Calculated properties

formula & space group & case & functional & calculated band-gap energy [eV] & experimental value \\
\hline
NaLiBi2F12 & R-3m & - & PBE0@PBE & 5.45 & - \\
Al3AsSb2 & P3m1 & - & PBEsol0 & 1.65 & - \\
MnGeS$_{2}$ & C2/m, No. 12 & -1% (001) biaxial strain & HSE06 & 1.14 & - \\
AgO & P4$_{2}$/mmc, No. 131 & +1.6% biaxial (001) strain at constant perpendicular cell length & PBE & 0.00 & unstrained AgO (P21/c): band gap 1.1 eV (upper end of a quoted experimental range) \\
CdSiNCl & P3m1 & - & LDA & 0.00 & - \\
ScGe2SbS5 & P3m1 & - & r2SCAN & 0.85 & - \\
4H-SiC & P63mc & -1.5% biaxial strain in the (0001) plane & GW (G0W0@PBE) & 2.95 & unstrained SiC (4H, P63mc): band gap 3.26 eV (300 K) \\
ZrHfCu2 & Pmma & at 16 GPa & PBE+SOC & 0.00 & - \\
α-quartz SiO2 & P3221 & - & HSE06@PBE & 7.67 & band gap 8.9 eV (hexagonal, direct) \\
rock-salt NaBr & - & - & PBEsol+D3 & 4.30 & band gap 7.7 eV (single crystal) \\
Ba2Pd7Hg3O14 & C2/m & - & PBE & 0.00 & - \\
cubic perovskite CaTiO$_{3}$ & - & - & HSE03 & 3.16 & CaTiO3 (perovskite, Pnma): band gap 3.5 eV (approximate) \\
In$_{3}$GaSe$_{4}$ & P3m1, No. 156 & under uniaxial strain of -2% in the [11$\bar{2}$0] direction & PBE+D3(BJ) & 0.49 & - \\
LaThW$_{2}$B$_{8}$ & Amm2, No. 38 & +1.5% biaxial (001) strain at constant perpendicular cell length & LDA & 0.00 & - \\
LaYGa$_{2}$O$_{6}$ & P4/mmm, No. 123 & - & HSE06@PBE & 4.83 & - \\
W$_{3}$MoSe$_{4}$Te$_{4}$ & Pmm2, No. 25 & +1.5% (010) biaxial strain & PBE0@PBE & 1.70 & - \\